Simulation summary

HSEsol gives tetragonal BaMoO4 a top Γ-point phonon frequency ν_max with the long-range dipole-dipole (LO-TO) correction of 949 cm^-1.
DFT (LDA) predicts that orpiment (As2S3) (P21/c) has a P-wave velocity of 3.69 km/s, a vT of 2.22 km/s and a ΘD of 251 K. Measurements on As2S3 (amorphous) find a longitudinal speed of sound of 2.58 km/s (290 K), a transverse speed of sound of 1.49 km/s (290 K) and a Debye temperature of 171 K (from elastic constants, sound velocities).
r2SCAN+D3 predicts that tetragonal Mo5Si3 has an E_f of -0.44 eV atom⁻¹. In the lab, it shows a formation enthalpy of -305.6 kJ/mol, or -0.3959 eV/atom (298 K, direct synthesis calorimetry).
QSGW predicts that GaAs (with r2SCAN cell and atomic positions) has a calculated VBM–CBM gap of 1.74 eV. Experimentally, GaAs (F-43m) has a band gap of 1.43 eV (sphalerite, at Γ).
MS2 gives rock-salt LiH a zone-center TO phonon frequency of 631 cm^-1. When LiH (Fm-3m) is measured, the zone-centre TO phonon is 583.97 cm⁻¹.
LAK predicts that luberoite (Pt5Se4) has an average volume per atom of 19.8 Å3/atom. Measurements on Pt5Se4 (P21/c) find a volume of 18.35 Å³/atom (diffraction).
r2SCAN+U predicts that corundum-type Ti2O3 has a Ti spin moment of 0.64 μB.
revTPSS predicts that CuH (P63mc) has an E_f of 0.24 eV atom⁻¹. Measurements on it find a formation enthalpy of 5.1 kcal/mol (298 K).
DFT (r2SCAN) gives HfAg (P4/nmm) an E_f of -0.11 eV atom⁻¹.
rVV10 predicts that helvite (Be3Mn4Si3O12S) has a polycrystalline shear modulus G of 41.7 GPa, a polycrystalline elastic modulus E of 112 GPa, an isotropic Poisson's ratio of 0.338, an elastic stiffness constant C11 of 156 GPa, an elastic stiffness constant C12 of 93.5 GPa and an elastic stiffness constant C13 of 93.5 GPa.
DFT (r2SCAN) gives Fe2P-type Pt2Ge (P-62m) an average volume per atom of 15.6 Å3/atom.
optB86b-vdW gives NiSO4·H2O (C2/c) a polycrystalline shear modulus G of 32.9 GPa, a polycrystalline elastic modulus E of 85.6 GPa, an isotropic Poisson's ratio of 0.299, an elastic stiffness constant C11 of 173 GPa, an elastic stiffness constant C12 of 71.7 GPa and an elastic stiffness constant C13 of 43.3 GPa.
DFT (r2SCAN) predicts that C14 TiCr2 (P63/mmc) has an energy of cohesion of 3.78 eV atom⁻¹.
B3LYP predicts that Cs2AgBiCl6 double perovskite (Fm-3m) has a polycrystalline shear modulus G of 6.84 GPa, a polycrystalline elastic modulus E of 18.5 GPa, an isotropic Poisson's ratio of 0.354, an elastic stiffness constant C11 of 29.3 GPa, an elastic stiffness constant C12 of 16.9 GPa and an elastic stiffness constant C13 of 16.9 GPa. When it is measured, the C11 is 42.8 GPa (single crystal, 293 K, Brillouin light scattering) and the C12 is 21.2 GPa (single crystal, 293 K, Brillouin light scattering).
PET-OMat, Reuss's bound at 300 K, on a structure that the potential relaxed and DFT didn't gives monticellite (CaMgSiO4) (Pnma) a B0 of 92 GPa. In experiments on it, the bulk modulus is 113 GPa (olivine, single crystal, 300 K, isothermal, K' fixed at 4, natural sample with minor Fe, high-pressure X-ray diffraction).
revPBE+D3 gives Zn3P2S8 (P-4n2) a calculated VBM–CBM gap of 2.27 eV. Experiment gives it a band gap of 3.12 eV (optical).
DFT (PBE) predicts that Fe2Ge3 (P-4c2) has a magnetization M of 0.00 μB per atom.
RPBE gives Nb2CAs MAX phase (P63/mmc) a P-wave velocity of 6.75 km/s, a vT of 3.89 km/s and a ΘD of 522 K. In experiments on it, the Debye temperature is 520 K (211 MAX phase, calorimetric).
BLYP gives monazite LaPO4 a static dielectric constant of 13.9. In experiments on LaPO4 (P21/c), the static permittivity is 11.1 (ceramic, microwave frequency).
DFT (PBE) gives Na2IrO3 (C2/m) (remark: in its own antiferromagnetic order) a magnetization M of 0.00 μB per atom.
rev-vdW-DF2 gives RbCoF3 (Pm-3m) (remark: without LO-TO splitting) a highest optical phonon frequency at Γ of 365 cm^-1. In experiments on it, the highest zone-centre phonon is 372.6 cm⁻¹ (infrared reflectivity fit).
r2SCAN0 predicts that L21-Ni2TiAl has a magnetization M of 0.36 μB per atom.
TASK gives marcasite-type RuSb2 (with r2SCAN cell and atomic positions) a calculated min. direct gap of 0.69 eV. Experiment gives it a smallest direct gap of 0.79 eV (orthorhombic marcasite-type, single crystal, along c, infrared reflectivity).
revPBE predicts that Ni3Sn4 (C2/m) has an E_f of -0.19 eV atom⁻¹. In the lab, it shows a formation enthalpy of -168 kJ/mol (solution calorimetry in liquid tin).
DFT (LDA) gives cubic KTaO3 (remark: without LO-TO splitting) a highest optical phonon frequency at Γ of 553 cm^-1. In the lab, KTaO3 (Pm-3m) shows a highest zone-centre phonon of 838 cm⁻¹ (cubic perovskite, 232 K, infrared reflectance).
PBE+D3 gives RhPb (P6/mmm) an average volume per atom of 20.9 Å3/atom. Experiment gives it a volume of 20.61 Å³/atom (diffraction).
DFT (PBE) gives B2 RhGa (Pm-3m) an average volume per atom of 14.0 Å3/atom. As measured, RhGa (Pm-3m) has a volume of 13.55 Å³/atom (diffraction).
AM05 predicts that CaGeO3 perovskite (Pnma) has a calculated min. direct gap of 2.48 eV.
DFT (LDA) gives spinel Sn3N4 (Fd-3m) an average volume per atom of 12.9 Å3/atom.
G₀W₀@r2SCAN, plus r2SCAN's shift by spin-orbit coupling gives cubic Mg2Ge (with r2SCAN cell and atomic positions) a calculated VBM–CBM gap of 0.69 eV. Measurements on Mg2Ge (Fm-3m) find a band gap of 0.54 eV (polycrystal).
DFT (LDA) predicts that Eu3In2P4 (Pnnm) has a Eu spin moment of 6.68 μB.
PBE0 gives NdScO3 (Pnma) an average volume per atom of 12.9 Å3/atom. In experiments on it, the volume is 12.91 Å³/atom (diffraction).